DFT results

compound & symmetry & case & experiment & functional & remark & highest optical phonon frequency at Γ [cm-1] \\
\hline
BaIrNiZn & R3m, No. 160 & - & - & MACE-MPA-0 (machine-learned potential) & without LO-TO splitting & 208 \\
SrH$_{2}$PbO$_{2}$BrCl & Cm, No. 8 & uniaxially strained by +3% along [100] & - & DFT-PBEsol & without LO-TO splitting & 3609 \\
TeCl$_{3}$ & Cm, No. 8 & - & - & MACE-MPA-0+D3(BJ) (machine-learned potential) & without LO-TO splitting & 309 \\
ordered Mg$_{0.25}$Zn$_{0.75}$S & P$\bar{4}$3m, No. 215 & - & - & DFT (LDA) & without LO-TO splitting & 374 \\
2H-YCuO2 & P63/mmc & - & - & r2SCAN+D3(BJ)-ATM & without LO-TO splitting & 739 \\
3R-AgInO$_{2}$ & - & uniaxially strained by -1% along [11$\bar{2}$0] & unstrained AgInO2 (3-layer polytype, R-3m): highest zone-centre phonon 614 cm⁻¹ (powder, Raman) & DFT-r2SCAN & without LO-TO splitting & 612 \\
PdAl$_{2}$ & Fm$\bar{3}$m, No. 225 & biaxially strained by +2.4% in the (001) plane & - & DFT-HSE06 & without LO-TO splitting & 300 \\
NbMo$_{2}$ & Fmmm, No. 69 & - & - & vdW-DF2 & without LO-TO splitting & 216 \\
Cu2Al2S3Te & C2 & +0.75% biaxial strain in the (100) plane & - & DFT-PBEsol & without LO-TO splitting & 417 \\
TaPd$_{2}$ & Immm, No. 71 & -2.25% strain along [001], no Poisson relaxation & - & PET-OMat-S (machine-learned potential) & without LO-TO splitting & 213 \\
TiAg$_{2}$Au & I4/mmm, No. 139 & - & - & EAM (force field) & without LO-TO splitting & 219 \\
SrCa$_{2}$F$_{6}$ & P$\bar{3}$1m, No. 162 & biaxially strained by -0.8% in the (0001) plane & - & DFT-r2SCAN & without LO-TO splitting & 397 \\
RbK3Na4S4 & I4mm, tetragonal & shear strain of +3.6% between the [100] and [001] directions & - & DFT-PBEsol & without LO-TO splitting & 240 \\
TaPt & Pmma, No. 51 & uniaxially strained by -1% along [001] & - & EAM (force field) & doubtful: it relaxed to a cell whose proportions differ from the given one's by over 8%; without LO-TO splitting & 159 \\
ZnCrO$_{3}$ & R$\bar{3}$, No. 148 & - & - & DFT-r2SCAN & without LO-TO splitting & 641 \\
CaAuAs & P6$_{3}$mc, No. 186 & - & - & DFT-PBEsol & without LO-TO splitting & 224 \\
wolframite-type ScNbO4 & P2/c & +2% uniaxial strain along [001], other dimensions held & - & DFT-r2SCAN & without LO-TO splitting & 806 \\
zinc-blende CdTe & F-43m & +1.6% uniaxial strain along [110], other dimensions held & unstrained CdTe (F-43m): highest zone-centre phonon 141 cm⁻¹ (Raman scattering) & MACE-MPA-0 (machine-learned potential) & without LO-TO splitting & 121 \\
Sc5YN6 & P2/m & - & - & DFT-r2SCAN & without LO-TO splitting & 662 \\
MgCdSSe & R3m & -2.25% biaxial strain in the (0001) plane & - & DFT-PBEsol & without LO-TO splitting & 328 \\
Ta$_{4}$NiCo & I422, No. 97 & uniaxially strained by +1.5% along [001] & - & SevenNet-l3i5 (machine-learned potential) & without LO-TO splitting & 257 \\
La$_{2}$AgSi$_{3}$ & P$\bar{6}$m2, No. 187 & - & - & DFT-PBEsol & without LO-TO splitting & 329 \\
wurtzite-stannite Cu$_{2}$CdSiSe$_{4}$ & - & [100], [001] shear strain component = +6.75% & - & DFT-r2SCAN & without LO-TO splitting & 414 \\
Ca$_{2}$Sc$_{6}$O & Fm$\bar{3}$m, No. 225 & - & - & DFT-r2SCAN & without LO-TO splitting & 283 \\